Calculated properties

* Zr$_{3}$S$_{4}$Te$_{2}$ (P3m1), -2% isotropic strain within the (0001) plane: rVV10 lowest optical phonon at the zone centre (negative if imaginary) 20.66 cm⁻¹
* TaV$_{3}$Nb$_{2}$Ru$_{2}$ (Fmmm): HSE06 calculated band gap 0.00 eV
* AgHfNbO$_{5}$ (C2/c): PBEsol (remark: without LO-TO splitting) highest zone-center phonon frequency 893 cm-1
* ZrNbAl$_{4}$ (F$\bar{4}$3m), (001) plane strained biaxially by +1%, remaining dimensions unchanged: r2SCAN mean distance to the nearest neighbour 2.762 Å, shortest distance from Nb to its first shell of neighbours 3.056 Å, longest distance from Nb to its first shell of neighbours 3.210 Å
* fluorite-type LuH2 (Fm-3m), +3% shear strain between [001] and [110]: HSE06 density of states within about 0.2 eV of the Fermi level 0.160 states/eV per atom, mean Fermi velocity 8.744 10⁵ m/s, energy relative to the unstrained cell 2.443 meV/atom, shear stress 2.479 GPa
* CuPd$_{2}$In$_{3}$ (P4/mmm): PBEsol density of states within about 0.2 eV of the Fermi level 0.330 states/eV per atom, Drude plasma energy (mean over directions) 6.511 eV, Drude plasma energy (in the basal plane) 6.982 eV, Drude plasma energy (along c) 5.446 eV, resistivity times mean free path, ρλ (mean over directions) 11.61 10⁻¹⁶ Ω m², resistivity times mean free path, ρλ (in the basal plane) 10.46 10⁻¹⁶ Ω m²
* SrAu5 (F-43m): vdW-DF3-opt1 volume 20.2 Å³/atom; vs measured: SrAu5 (P6/mmm): volume 21.10 Å³/atom (diffraction)
* MgGeO3 (C2/m): PBEsol mean electron effective mass 0.34 m_e
* Mg$_{2}$Nb$_{2}$IBr$_{7}$ (Cm): rVV10 density of states within about 0.4 eV of the Fermi level 0.448 states/eV per atom
* IrCuAl$_{2}$ (Cmme): PET-OMAD-S (machine-learned potential) formation energy -0.66 eV/atom
* Cs$_{5}$RbAu$_{4}$I$_{2}$ (C2/m): PBEsol formation energy -0.62 eV/atom
* Co$_{4}$P$_{4}$Se$_{3}$S (R3): PET-OMat-S+D3(BJ) (machine-learned potential) transverse speed of sound in a polycrystal 4.258 km/s, elastic Debye temperature 584.3 K
* LaMo$_{2}$B$_{2}$N (I4/mmm): LDA (remark: doubtful: it includes the strain energy of another functional's geometry) formation energy -0.64 eV/atom
* MgZnS$_{2}$ (R$\bar{3}$m): PBEsol (remark: without LO-TO splitting) highest zone-center phonon frequency 468 cm-1
* Gd2La2ON3 (Pm): HSE06 calculated band gap 0.00 eV
* TlF (P4/nmm): HSE06 calculated smallest direct gap 3.834 eV
* Ga$_{2}$SiSe (I$\bar{4}$2d): PET-MAD-S 1.6+D3(BJ) (machine-learned potential) formation energy -0.28 eV/atom
* Mg2GeO4 (Fd-3m): DD-r2SCANH calculated smallest direct gap 7.066 eV; vs measured: Mg2GeO4 (spinel, Fd-3m): optical gap 5.1 eV (film, spectroscopic ellipsometry)
* HgGa4As4Se (R3m): GW (G0W0@r2SCAN) (remark: doubtful: the k-mesh, or the interpolation on it, may be too coarse) calculated band gap 1.07 eV
* AlB$_{2}$P$_{2}$As (I$\bar{4}$m2), +1% isotropic strain within the (001) plane: PBEsol on HSE06 bands with spin–orbit coupling electron mobility at 300 K (normal to the strained plane) 30.17 cm²/(V s)
* chalcopyrite ZnSnSb$_{2}$, -1% uniaxial strain parallel to [110]: PBEsol (remark: without LO-TO splitting) highest zone-center phonon frequency 203 cm-1
* MgAgCl$_{3}$ (P$\bar{3}$1m), (11$\bar{2}$0) plane strained biaxially by +2.4%, remaining dimensions unchanged: PET-MAD-S 1.6 (machine-learned potential) energy relative to the unstrained cell 3.804 meV/atom, mean in-plane stress, positive in tension 0.902 GPa
* Zn$_{2}$Hg$_{4}$Se$_{5}$Te (P3m1), (10$\bar{1}$0) plane strained biaxially by +3%, remaining dimensions unchanged: r2SCAN+SOC calculated band gap 0.00 eV
* Zn$_{4}$SeTe$_{3}$ (I$\bar{4}$2m): PBEsol elastic constant C13 42.71 GPa, elastic constant C33 74.75 GPa, elastic constant C44 33.85 GPa, Poisson's ratio (Hill average) 0.297, longitudinal speed of sound in a polycrystal 3.913 km/s, transverse speed of sound in a polycrystal 2.104 km/s
* Fr$_{5}$HBr$_{4}$ (I4/m): PBEsol formation energy -1.46 eV/atom
* TaNb3VN5 (P3m1): PBEsol formation energy -1.30 eV/atom
* FeIr$_{3}$ (P4/mmm), (001) plane strained biaxially by +2.25%, remaining dimensions unchanged: PET-OMat-S (machine-learned potential) highest zone-centre vibration of the computed cell 205.2 cm⁻¹, energy relative to the unstrained cell 24.45 meV/atom, mean in-plane stress, positive in tension 12.52 GPa
* Mg$_{5}$Se$_{4}$Te (R3m): LDA calculated smallest direct gap 1.416 eV
* brookite TiO$_{2}$ (Pbca), +0.8% uniaxial strain parallel to [001]: LDA calculated band gap 2.22 eV; vs measured: unstrained TiO2 (brookite, Pbca): band gap 3.2 eV (approximate)
* HfNb$_{5}$ (C2/m): PET-MAD-S 1.6 (machine-learned potential) lowest optical phonon at the zone centre (negative if imaginary) 100.6 cm⁻¹
* ScInS$_{2}$ (R3m), -1.2% isotropic strain within the (0001) plane: PBEsol volume 21.1 Å³/atom
* MgSc$_{4}$Zr (P4/mmm): PBEsol bulk modulus 59 GPa